First-principles data

DFT-PBEsol gives ordered Ga₀.₅Al₀.₅As in P3m1, No. 156 (uniaxial strain ε = +1.2% along [0001]) (remark: without LO-TO splitting) a highest zone-center phonon of 351 cm-1.

DFT-PBEsol gives Li₂O in Fm3̄m, No. 225 (P = 6 GPa) (remark: without LO-TO splitting) a highest zone-center phonon of 575 cm-1. When Li2O (antifluorite, Fm-3m) at ambient pressure is measured, the highest zone-centre phonon is 520 cm⁻¹ (powder, Raman spectroscopy).

PET-OMAD-S (machine-learned potential) gives LiInSi in F4̄3m, No. 216 (remark: without LO-TO splitting) a highest zone-center phonon of 286 cm-1.

DFT-PBEsol gives TiTa2NbC4 in I-4m2 (remark: without LO-TO splitting) a highest zone-center phonon of 663 cm-1.